DFT results

With r²SCAN, we obtain for wurtzite-type GaN with lithium substituted on 4.17% and phosphorus on 4.17% of the cation sites (relaxed lattice parameters and positions (zero stress), one Ga₄₄Li₂P₂N₄₈ SQS, no configurational averaging) (remark: not checked against measurements) a lattice constant a of 3.172 Å and a lattice constant c of 5.168 Å.
Calculations on the (11-20) 180° domain wall in wurtzite Zn₀.₉₁₇Ca₀.₀₈₃O (armchair domain wall, single random-alloy snapshot (240 sites)) with r2SCAN+rVV10 yield a lattice constant a (of a single domain) of 3.268 Å and a lattice constant c (of a single domain) of 5.219 Å.
With LDA, we obtain for Ga-substituted rutile TiO₂ (8-f.u. supercell, 2 Ga_Ti, 1 oxygen vacancy) (most stable ordering identified (Cm), optimized at zero stress, undistorted rutile axes labeled so that a ≤ b) (remark: not checked against measurements) a lattice constant a of 4.550 Å, a lattice constant b of 4.550 Å, a lattice constant c of 2.946 Å, a volume per formula unit of 30.48 Å³ and a largest deviation of a cell angle from 90° of 1.8 degrees.
Calculations on anatase TiO2 with 1 Sc for Ti and 1 F for O in 8 formula units (lowest arrangement found, stress-free, space group Cmm2, the ideal anatase cell's axes a ≤ b) with GGA-PBEsol (remark: not checked against measurements) yield a lattice constant a of 3.790 Å, a lattice constant b of 3.805 Å, a lattice constant c of 9.702 Å and a volume per formula unit of 34.98 Å³.
With GGA-PBEsol, we obtain for rutile TiO2 with 1 Y for Ti and 1 Cl for O in 8 formula units (lowest arrangement found, stress-free, space group Cm, the ideal rutile cell's axes a ≤ b) (remark: not checked against measurements) a lattice constant a of 4.805 Å, a lattice constant b of 4.810 Å, a lattice constant c of 3.028 Å, a volume per formula unit of 34.80 Å³ and a largest deviation of a cell angle from 90° of 5.9 degrees.
With r²SCAN, we obtain for LaPt₅ (P6/mmm, #191) a lattice constant a of 5.425 Å and a lattice constant c of 4.397 Å. When it is measured, a = 5.39, c = 4.38 Å (quoted from Pearson's handbooks).
With GGA-PBEsol, we obtain for wurtzite-type AlN with zinc substituted on 4.17% and germanium on 4.17% of the cation sites (relaxed lattice parameters and positions (zero stress), one Al₄₄Zn₂Ge₂N₄₈ SQS, no configurational averaging) (remark: not checked against measurements) a lattice constant a of 3.118 Å and a lattice constant c of 5.004 Å.
Calculations on wurtzite-type AlN with lithium substituted on 4.17% and tantalum on 4.17% of the cation sites (relaxed lattice parameters and positions (zero stress), one Al₄₄Li₂Ta₂N₄₈ SQS, no configurational averaging) with r2SCAN+rVV10 (remark: not checked against measurements) yield a lattice constant a of 3.128 Å and a lattice constant c of 4.975 Å.
With LDA, we obtain for perovskite-type CaHfO₃ (-2% biaxial strain in the (110) film plane, Pnma symmetry, axes of the pseudocubic cell with a ≤ b) (remark: not checked against measurements) a lattice constant a of 3.949 Å, a lattice constant b of 3.949 Å, a lattice constant c of 3.859 Å, a volume per formula unit of 60.12 Å³, a mean bond angle at the anions that join octahedra of 144.3 degrees and a largest deviation of a cell angle from 90° of 2.6 degrees.
With LDA, we obtain for the polar Pca2₁ phase of Hf₀.₅Zr₀.₅O₂ with 3.12 cat.% Mg and compensating vacancies on 1.56% of O sites ((111) film, biaxial strain ε = -2%, one quasi-random cation arrangement in a Zr₁₆Hf₁₅MgO₆₃ cell) (remark: not checked against measurements) a lattice constant a of 5.144 Å, a lattice constant b of 4.971 Å and a lattice constant c of 4.994 Å.
With HSE06, we obtain for the wurtzite polymorph of ZnO with Se substituting for 8.33 of every 100 anions (fully relaxed Zn₄₈O₄₄Se₄ supercell) (remark: not checked against measurements) a lattice constant a of 3.310 Å and a lattice constant c of 5.321 Å.
With r2SCAN+rVV10, we obtain for cation–anion codoped Pca2₁ ZrO₂ (Gd on 12.5% of cation sites, F on 6.25% of anion sites) (relaxed lattice parameters and positions (zero stress), one Zr₂₈Gd₄O₆₀F₄ SQS, no configurational averaging) (remark: not checked against measurements) a lattice constant a of 5.308 Å, a lattice constant b of 5.111 Å and a lattice constant c of 5.150 Å.
With r2SCAN+rVV10, we obtain for wurtzite Al₀.₇₅Sc₀.₂₅N doped with Hf (12.5% of cation sites), charge-compensated by cation vacancies (4.17% of cation sites) (relaxed lattice parameters and positions (zero stress), one Al₂₈Sc₁₂Hf₆N₄₈ SQS, no configurational averaging) (remark: not checked against measurements) a lattice constant a of 3.331 Å and a lattice constant c of 4.833 Å.
Calculations on the polar Pca2₁ phase of Hf₀.₅Zr₀.₅O₂ with 6.25 cat.% Ce ((001) film, biaxial strain ε = +2%, one quasi-random cation arrangement in a Hf₁₅Zr₁₅Ce₂O₆₄ cell) with r²SCAN (remark: not checked against measurements) yield a lattice constant a of 5.392 Å, a lattice constant b of 5.180 Å and a lattice constant c of 5.051 Å.
With r2SCAN+rVV10, we obtain for bulk NiAs-type MoN (zero external stress) (remark: not checked against measurements) a lattice constant a of 2.852 Å and a lattice constant c of 5.681 Å.
Calculations on perovskite CaTiO3 with 1 Y for Ti and 1 F for O in 8 formula units (lowest arrangement found, stress-free, space group P1, pseudocubic axes a ≤ b ≤ c) with r2SCAN+rVV10 (remark: not checked against measurements) yield a lattice constant a of 3.853 Å, a lattice constant b of 3.858 Å, a lattice constant c of 3.874 Å, a volume per formula unit of 57.57 Å³, a mean bond angle at the anions that join octahedra of 150.7 degrees and a largest deviation of a cell angle from 90° of 1.3 degrees.
With r²SCAN, we obtain for Gd–Ti co-doped polar o-phase ZrO₂ (Pca2_1) with Gd on 6.25% and Ti on 3.12% of cation sites, compensated by vacancies on 1.56% of O sites (relaxed lattice parameters and positions (zero stress), one Zr₂₉Gd₂TiO₆₃ SQS, no configurational averaging) (remark: not checked against measurements) a lattice constant a of 5.287 Å, a lattice constant b of 5.099 Å and a lattice constant c of 5.125 Å.
With r²SCAN, we obtain for GaN (wurtzite, P6_3mc) ((0001) film, 0% epitaxial strain) (remark: not checked against measurements) a lattice constant a of 3.184 Å and a lattice constant c of 5.185 Å.
Calculations on a random hcp Ru0.917W0.083 alloy with r²SCAN yield a lattice constant a of 2.717 Å, a lattice constant c of 4.285 Å, a mean Ru-Ru bond length of 2.684 Å, a mean Ru-W bond length of 2.694 Å and a mean W-W bond length of 2.753 Å.
With r2SCAN+rVV10, we obtain for polar o-ZrO₂ co-doped on the cation sublattice with La (6.25%) and Nb (6.25%) ((001) film, biaxial strain ε = -2%, one quasi-random cation arrangement in a Zr₂₈La₂Nb₂O₆₄ cell) (remark: not checked against measurements) a lattice constant a of 5.187 Å, a lattice constant b of 4.995 Å and a lattice constant c of 5.190 Å.
With LDA, we obtain for polar orthorhombic (Pca21) Hf0.5Zr0.5O2 with Gd on 6.25% of the cation sites and compensating vacancies on 1.56% of the O sites ((001) film at -1% biaxial strain, one quasi-random Hf15Zr15Gd2O63 cell) (remark: not checked against measurements) a lattice constant a of 5.161 Å, a lattice constant b of 4.965 Å and a lattice constant c of 5.082 Å.
With LDA, we obtain for the polar Pca2₁ phase of Hf₀.₅Zr₀.₅O₂ with 25 cat.% Ce (relaxed lattice parameters and positions (zero stress), one Hf₁₂Zr₁₂Ce₈O₆₄ SQS, no configurational averaging) a lattice constant a of 5.247 Å, a lattice constant b of 5.113 Å and a lattice constant c of 5.133 Å.
Calculations on the layered hexagonal polymorph of GaN (kept unbuckled) with scandium on 50% of all metal sites (those of one basal plane filled before the adjacent plane is started) (fully relaxed Ga₂₄Sc₂₄N₄₈ supercell) with r²SCAN yield a lattice constant a of 3.587 Å and a lattice constant c of 4.370 Å.
With r2SCAN+rVV10, we obtain for wurtzite-type GaN with zinc substituted on 4.17% and hafnium on 4.17% of the cation sites (relaxed lattice parameters and positions (zero stress), one Ga₄₄Zn₂Hf₂N₄₈ SQS, no configurational averaging) (remark: not checked against measurements) a lattice constant a of 3.196 Å and a lattice constant c of 5.188 Å.
With GGA-PBEsol, we obtain for the polar Pca2₁ phase of ZrO₂ with 12.5 cat.% Cr and compensating vacancies on 3.12% of O sites (relaxed lattice parameters and positions (zero stress), one Zr₂₈Cr₄O₆₂ SQS, no configurational averaging) (remark: not checked against measurements) a lattice constant a of 5.222 Å, a lattice constant b of 5.019 Å and a lattice constant c of 5.063 Å.
With r2SCAN+rVV10, we obtain for TiO₂ with a rutile-type crystal structure ((100) film strained 50% of the way to the lattice of IrO2, space group Pnn2, the ideal rutile cell's axes) (remark: not checked against measurements; functionals give different space groups) a lattice constant a of 4.546 Å, a lattice constant b of 4.529 Å, a lattice constant c of 3.056 Å and a volume per formula unit of 31.45 Å³.
Calculations on layered hexagonal (held flat) ZnO with Mg on 25% of the cation sites, with the dopants filling adjacent basal planes in turn (stress-free, Zn36Mg12O48 cell) with r²SCAN (remark: not checked against measurements) yield a lattice constant a of 3.446 Å and a lattice constant c of 4.362 Å.
With r²SCAN, we obtain for hexagonal wurtzite AlN with a cation-site Mg fraction of 4.17% and an anion-site O fraction of 4.17% (relaxed lattice parameters and positions (zero stress), one Al₄₆Mg₂N₄₆O₂ SQS, no configurational averaging) (remark: not checked against measurements) a lattice constant a of 3.115 Å and a lattice constant c of 4.983 Å.
With r²SCAN, we obtain for zb-AlN:Sc with Sc on 58.3% of cation sites (relaxed lattice parameters and positions (zero stress), one Sc₂₈Al₂₀N₄₈ SQS, no configurational averaging) a lattice constant a of 4.663 Å.
With r²SCAN, we obtain for TaSn₂ (Fddd, #70) (a is the shortest and c the longest lattice vector) a lattice constant a of 5.675 Å, a lattice constant b of 9.815 Å and a lattice constant c of 19.265 Å. In the lab, it shows a = 5.628, b = 9.801, c = 19.177 Å (diffraction, on the paper's own axes).
With r²SCAN, we obtain for polar orthorhombic (Pca21) Hf0.5Zr0.5O2 with Ce on 6.25% of the cation sites (stress-free, one quasi-random Hf15Zr15Ce2O64 cell) a lattice constant a of 5.286 Å, a lattice constant b of 5.078 Å and a lattice constant c of 5.106 Å.
With r2SCAN+rVV10, we obtain for wurtzite-type GaN substituted with beryllium on 6.25% of the cation sites and compensating nitrogen vacancies on 2.08% of the nitrogen sites (relaxed lattice parameters and positions (zero stress), one Ga₄₅Be₃N₄₇ SQS, no configurational averaging) (remark: not checked against measurements) a lattice constant a of 3.162 Å and a lattice constant c of 5.161 Å.